Computed values

We ran PBE on the HfZrVN3 (11-20) surface in P3m1 (film 4.7 angstroms in thickness) (remark: doubtful) and found that its mean distance to the nearest neighbour is 2.048 Å, its distance between the film's outermost nuclei is 3.147 Å and its shortest distance between two atoms is 1.894 Å.

When a free-standing 2D crystal of α-mercury(II) iodide (5-layer-thick film) is calculated with LDA, the ionization energy is 6.16 eV.

We ran rSCAN on the wurtzite aluminium phosphide (11-20) surface (film 15.5 angstroms in thickness) and found that its electron affinity is 3.80 eV.

We ran LDA on the W4Re (0001) surface in R-3m (film 13.6 angstroms in thickness) (remark: doubtful: it includes the strain energy of another functional's geometry) and found that its surface energy is 3.89 J/m².

When a neutral silver antisite on the arsenic site in SrAg4AsSb in R3m (cell size N_atoms = 28) is calculated with r²SCAN, the mean outward shift of the defect site's first shell of neighbours is 0.105 Å and the largest shift of a host atom is 0.477 Å.

When the (0001) surface of LuAl3 in P63/mmc (6.9 Å film) is calculated with PBEsol, the work function is 3.87 eV.

We ran rVV10 on a free-standing 2D crystal of CoPd5I2 in I4/mmm (1L) and found that its theoretical band gap is 0.00 eV.

When PbSb2O3S3 in Cm is calculated with r²SCAN, the volume is 19.1 Å³ per atom.

When a neutral W vacancy in WSiC2 in P63mc (32-atom cell) is calculated with PBEsol, the mean outward shift of the defect site's first shell of neighbours is 0.096 Å and the largest shift of a host atom is 0.108 Å.

We ran LDA on the CoNi2Si6 (10-10) surface in P-3m1 (film 9.9 angstroms in thickness) (remark: doubtful: it includes the strain energy of another functional's geometry) and found that its surface energy is 1.97 J/m².

When the orthorhombic dimolybdenum carbide (010) surface (film 6.1 angstroms in thickness) is calculated with PBE, the mean distance to the nearest neighbour is 2.075 Å, the distance between the film's outermost nuclei is 4.638 Å and the shortest distance between two atoms is 2.038 Å.

When a slab cut parallel to the (10-11) plane of titanium monoxide (TiO) (≈7 Å thick, O → N substitution at the outermost O sites) is calculated with PBEsol, the mean distance to the nearest neighbour is 1.940 Å, the height between the outermost atoms is 6.414 Å and the distance from a replaced site to the nearest atom of the rest of the film is 1.841 Å.

When HfMoN2 in P-6m2 is calculated with PBEsol, the volume is 12.3 Å³ per atom.

We ran PBE+D3(BJ) on the InGaAlSb3 (11-20) surface in P3m1 (film 4.4 angstroms in thickness) and found that its ionization energy is 4.83 eV.

When the TaNbC2 (11-20) surface in P-6m2 (film 7.6 angstroms in thickness) is calculated with PBEsol, the surface energy is 2.74 J/m².

When a neutral vacant zirconium site in Zr2Ta5C7 in C2/m (cell size N_atoms = 28) is calculated with PBEsol, the mean outward shift of the defect site's first shell of neighbours is 0.015 Å and the largest shift of a host atom is 0.125 Å.

We ran PBE on the SnSi2CGe2 (010) surface in Imm2 (film 5.8 angstroms in thickness) (remark: doubtful: the k-mesh, or the interpolation on it, may be too coarse) and found that its density of states within about 0.2 eV of the Fermi level is 0.361 states/eV per atom.

We ran PBEsol on the orthorhombic cesium lead tribromide (010) surface (film 9.1 angstroms in thickness) and found that its ionization energy is 5.91 eV. Experiment gives CsPbBr3 (orthorhombic perovskite, Pnma) an ionisation energy of 5.3 eV (polycrystalline film, measured in air, photoelectron spectroscopy in air).

When a neutral vacant sulfur site in KAuS in Cmcm (cell size N_atoms = 24) is calculated with r²SCAN, the mean outward shift of the defect site's first shell of neighbours is -0.233 Å and the largest shift of a host atom is 0.383 Å.

When SnS in Pnma is calculated with PBEsol, the volume is 23.4 Å³ per atom. When it is measured, the volume is 24.54 Å³/atom (diffraction).

We ran r²SCAN on the α-quartz germania (0001) surface in P3221 (film 7.6 angstroms in thickness) and found that its theoretical band gap is 3.40 eV. In the lab, bulk GeO2 (hexagonal, quartz type, P3121) shows a band gap of 6.6 eV.

When a neutral vacant oxygen site (site 3 of 4) in BST50 (BaSrTi2O6) in P4mm (cell size N_atoms = 30) is calculated with PBEsol (remark: doubtful: the moment doesn't fit the electron count, so bands are partly filled on this k-mesh), the net spin moment of the cell is 0.849 μB and the largest spin moment on one atom is 0.122 μB.

When the (11-20) surface of BeZnO2 in P3m1 (8.9 Å film) is calculated with LDA, the electron affinity is 3.99 eV.

We ran PBE+D3 on Al3InP3As in Amm2 (remark: doubtful: it includes the strain energy of another functional's geometry) and found that its energy of mixing from In4P3As and Al4P3As in the Amm2 structure is 24.46 meV/atom.

We ran SevenNet-l3i5 (machine-learned potential) on a neutral vacant silicon site in Ni6GeSi in P4/mmm (32-atom supercell, elemental reference states) and found that its formation energy is 2.97 eV.

When the Ga4AlP5 (100) surface in Imm2 (film 5.8 angstroms in thickness) is calculated with PBE, the theoretical band gap is 0.53 eV.

We ran PBE on hexagonal tantalum disilicide and found that its volume is 14.7 Å³ per atom. In experiments on TaSi2 (P6222), the volume is 14.47 Å³/atom (diffraction).

We ran LDA on a neutral vacant sulfur site (site 2 of 3) in ZrSnS3Se in P3m1 (cell size N_atoms = 24) (remark: doubtful: the moment doesn't fit the electron count, so bands are partly filled on this k-mesh) and found that its net spin moment of the cell is 0.850 μB and its largest spin moment on one atom is 0.258 μB.

When antimony replacing germanium (next to 3 Ge and 1 Si) in Ge2Si3 in C2/m (site fraction 1/12) is calculated with r²SCAN, the lattice constant a is 6.807 Å, the lattice constant b is 3.920 Å, the lattice constant c is 16.18 Å, the mean distance from the doped site to its 4 nearest neighbours is 2.601 Å and the change in volume per atom is 1.466 %.

We ran HSE06@PBE on the (100) surface of GeSi3 in C2/m (12.7 Å film, hydrogen-capped) and found that its electron affinity is 3.56 eV.

When a free-standing 2D crystal of MgSn4GeO6 is calculated with HSE06 (remark: doubtful), the ionization energy is 5.91 eV.

We ran PBE on bismuth niobate (BiNbO4) in P2/c and found that its lowest optical phonon at the zone centre (negative if imaginary) is 55.45 cm⁻¹, its mean electronic relative permittivity is 6.812 and its long-wavelength refractive index (mean over directions) is 2.610.